Simulation summary

Q: What does r²SCAN+rVV10 give for a random substitutional alloy of CdₓZn₁₋ₓSnAs₂ (x = 0.25) (space group I4̄2d)?
A: The ΔHf is -0.23 eV per atom.

Task: estimate the r²SCAN+rVV10 result for α-bismuth telluride.
Answer: ΔHf -0.27 eV per atom
When it is measured, the formation enthalpy is -77.4 kJ/mol, or -0.16 eV/atom (298 K).

Task: estimate the r²SCAN+rVV10 result for orthorhombic molybdenum ditelluride (space group Cmce).
Answer: ΔHf -0.29 eV per atom
When MoTe2 (P21/m) is measured, the formation enthalpy is -84 kJ/mol (powder, 298.15 K, quoted from O'Hare and Hope).

Q: What does r²SCAN+rVV10 give for monoclinic HgCsI₂F (space group P2₁/m)?
A: The ΔHf is -1.37 eV per atom.

Task: estimate the DFT-r2SCAN result for mullite-type Al₄Bi₂O₉.
Answer: ΔHf -2.66 eV per atom

Task: estimate the DFT-r2SCAN result for monoclinic Zr₆C₃N₂ (space group C2/m).
Answer: ΔHf -1.36 eV per atom

Task: estimate the DFT-r2SCAN result for monoclinic gadolinium oxyorthosilicate (space group P2₁/c).
Answer: ΔHf -3.57 eV per atom

Q: What does r²SCAN+U+rVV10 give for orthorhombic MoCoTeO₆ (space group P2₁2₁2)?
A: The ΔHf is -1.55 eV per atom.

Task: estimate the DFT-r2SCAN result for monoclinic SrBa₅O₆ (space group C2/m).
Answer: ΔHf -2.78 eV per atom

Q: What does r²SCAN+rVV10 give for a random substitutional alloy of PbₓLa₁₋ₓSe (x = 0.733) (space group Fm3̄m) (remark: The cell didn't keep the structure that is given, since its atoms moved up to 0.9 Å from their sites and it was strained by 5%, so its values are those of a distorted form)?
A: The ΔHf is -1.08 eV per atom.

Task: estimate the r²SCAN+U result for tetragonal CoBa₂Si₂O₇ (space group P4̄2₁m).
Answer: ΔHf -3.00 eV per atom

Task: estimate the DFT-r2SCAN result for tetragonal SZO (space group I4/mcm).
Answer: ΔHf -3.58 eV per atom
As measured, SrZrO3 (Pnma) has a formation enthalpy of -1767.3 kJ/mol (298 K).

Task: estimate the r²SCAN+rVV10 result for orthorhombic Tb₂S₂IBr (space group Pmm2).
Answer: ΔHf -2.19 eV per atom

Task: estimate the DFT-r2SCAN result for a random substitutional alloy of Zr₂.₅Y₂.₅Si₃ (space group P6₃/mcm).
Answer: ΔHf -0.74 eV per atom

Task: estimate the DFT-r2SCAN result for a random substitutional alloy of Cu₂ZnSi₀.₁₂₅Ge₀.₈₇₅S₄ (space group Pmn2₁).
Answer: ΔHf -0.57 eV per atom

Q: What does DFT-r2SCAN give for a random substitutional alloy of ScSi₁₋ₓGaₓ (x = 0.5) (space group Cmcm)?
A: The ΔHf is -0.78 eV per atom.